TaNi2 (I4/mmm)
functional: DFT-PBE
atomic volume: 13.3 Å³ per atom
expt.: volume 13.23 Å³/atom (diffraction)

Al2GaN2As (P21, No. 4)
functional: DFT-PBE
atomic volume: 14.2 Å³ per atom

RbBSe3 (P21/c, No. 14)
functional: DFT-r2SCAN
atomic volume: 27.7 Å³ per atom
expt.: volume 26.77 Å³/atom (diffraction)

NiCoNbSi2 (I-4m2, No. 119)
functional: SevenNet-0 (machine-learned potential)
remark: doubtful: it relaxed to a cell whose proportions differ from the given one's by over 8%
atomic volume: 13.0 Å³ per atom

Ta2YLaO8 (P2, No. 3)
functional: DFT-PBE
atomic volume: 13.4 Å³ per atom

Ga2InAs3 (I-4m2, No. 119)
functional: DFT-r2SCAN
atomic volume: 24.6 Å³ per atom

CdHgZnTe3 (P3m1)
functional: MACE-MPA-0 (machine-learned potential)
atomic volume: 34.5 Å³ per atom

Hf2InYO7 (C2, No. 5)
functional: DFT-PBEsol
atomic volume: 15.4 Å³ per atom

Pb4TeS3 (Pm-3m)
functional: DFT-PBEsol
atomic volume: 27.9 Å³ per atom

Pb2PF (R-3m)
functional: DFT-PBE
atomic volume: 23.5 Å³ per atom

AgCuS (silver copper sulfide) (Cmcm, No. 63)
functional: DFT-PBEsol
atomic volume: 17.8 Å³ per atom
expt.: volume 18.00 Å³/atom (diffraction)

CdPbSSe (R3m, No. 160)
functional: DFT-PBEsol
atomic volume: 23.8 Å³ per atom